Computed values

Within MACE-MPA-0 (machine-learned potential), tetragonal Mg2CuInS4 (space group I-42m, No. 121) is found to have a cell volume per atom of 22.6 A^3/atom.

Ga2S3 (space group R-3m) (at 3 GPa) was studied in PET-OMAD-S+D3(BJ) (machine-learned potential), where its cell volume per atom equals 16.7 A^3/atom. When Ga2S3 (Cc) at ambient pressure is measured, the volume is 21.34 Å³/atom (294 K, diffraction).

Within rev-vdW-DF2, hexagonal ZnIn2S4 (space group P6_3mc, No. 186) is found to have a cell volume per atom of 23.1 A^3/atom. Measurements on it find a volume of 22.63 Å³/atom (diffraction).

monoclinic ordered AlP0.6As0.4 (space group C2, No. 5) was studied in MACE-MPA-0+D3(BJ) (machine-learned potential), where its cell volume per atom equals 21.1 A^3/atom.

orthorhombic Al3In4N4P3 (space group Imm2, No. 44) was studied in rev-vdW-DF2, where its cell volume per atom equals 17.4 A^3/atom.

Within DFT-HSE06, tetragonal Y2Ni4AlGe3 (space group P-4m2, No. 115) (+1.5% uniaxial strain along [100]) is found to have a cell volume per atom of 15.9 A^3/atom.

monoclinic C10H8I2N2Pt (space group C2/c, No. 15) (at 6 GPa) was studied in PET-MAD-S 1.6+D3(BJ) (machine-learned potential), where its cell volume per atom equals 10.2 A^3/atom. In the lab, C10H8I2N2Pt (C2/c) at ambient pressure shows a volume of 13.24 Å³/atom (295 K, diffraction).

Within DFT-r2SCAN, trigonal CsZnBiBr6 (space group P-31c, No. 163) is found to have a cell volume per atom of 39.9 A^3/atom.

Within PET-OMat-S (machine-learned potential), orthorhombic Fe3CuPtNi7 (space group Pmmm, No. 47) is found to have a cell volume per atom of 11.6 A^3/atom.

Within DFT-r2SCAN, tetragonal K4Cd4As2BiSb (space group I4mm, No. 107) (-3.6% biaxial strain in the (110) plane) is found to have a cell volume per atom of 28.7 A^3/atom.

monoclinic Cr4Mo3 (space group C2/m, No. 12) was studied in DFT-PBEsol, where its cell volume per atom equals 13.1 A^3/atom.

rhombohedral Al6Si5 (space group R-3c, No. 167) (+1% uniaxial strain along [0001]) was studied in PET-OMat-S (machine-learned potential), where its cell volume per atom equals 19.5 A^3/atom.

Within DFT-r2SCAN, PdO2F (space group C2221) (+3% biaxial strain in the (010) plane) is found to have a cell volume per atom of 12.1 A^3/atom.

Within MS1, tetragonal Fe2NiSi (space group P4/mmm, No. 123) is found to have a cell volume per atom of 11.0 A^3/atom.

Within DFT-PBEsol, cubic SrPbGe2O6 (space group Fm-3m, No. 225) (-0.75% uniaxial strain along [111]) is found to have a cell volume per atom of 11.2 A^3/atom.

Within DFT-PBEsol, Pb3CdSnTe5 (space group R3m) (R3m order with 29% unlike pairs) is found to have a cell volume per atom of 31.6 A^3/atom.